Simulation summary

PBEsol+DMFT at 600 K, paramagnetic run on LiMnRuBr₆ [#5] finished: paramagnet's largest lasting local moment along one axis by DMFT = 4.8 μB
a learned potential, on a structure that the potential relaxed and DFT didn't run on Li₃CuO₃ [#47] finished: volume by a learned potential, on a structure that it relaxed and DFT didn't = 9.69 Å³ per atom, formation energy by a learned potential, on a structure that it relaxed and DFT didn't = -1.566 eV per atom, energy above rivals by a learned potential, on a structure that it relaxed and DFT didn't = 96 meV per atom
r2SCAN run on Ba₃Sr₆Pd [#2] finished: formation energy = -0.16 eV/atom
PBE run on ErCu4Cd [F-43m] finished: volume = 15.5 Å³/atom; vs experiment: volume = 15.40 Å³/atom (diffraction)
r2SCAN run on CrFeNi₂ [#131] finished: largest atomic moment = 2.99 μB, magnetisation = 0.20 T, size of the spin polarisation at Fermi level = 59 %
r2SCAN run on KIrCl₂F₄ [#15] finished: calculated least direct gap = 0.32 eV
HSE06 run on beta-CrO(OH) [#31] finished: calculated least direct gap = 4.59 eV
r²SCAN+rVV10 run on Ca₂LaPTe₂ [#164] finished: density = 4.59 g/cm³, energy above competing phases = 47 meV/atom, cohesive energy = 4.71 eV/atom
HSE06 run on wurtzite MgSe [P63mc] finished: calculated band gap = 3.64 eV; vs experiment: MgSe (zinc blende, F-43m): band gap = 4.05 eV (300 K)
r2SCAN run on LaCeIr₄ [#166] finished: net magnetic moment = 0.12 μB/atom
r²SCAN, on the structure from HSEsol run on MgZn₂P₂ [#137] finished: electronic permittivity in r2SCAN = 8.89
r2SCAN run on ScMoTcRu [#216] finished: formation energy = -0.29 eV/atom
r2SCAN run on NaFe2O2N [Cc] finished: calculated band gap = 1.46 eV
PBE run on ZnS₂O₇ [#4] finished: density = 2.85 g/cm³, energy above competing phases = -24 meV/atom, cohesive energy = 4.19 eV/atom
r²SCAN+rVV10 run on CsTlSnTe₃ [#63] finished: bulk modulus = 14 GPa
rev-vdW-DF2 run on Cs₂Mg₂I₅Br [#139] finished: net magnetic moment = 0.00 μB/atom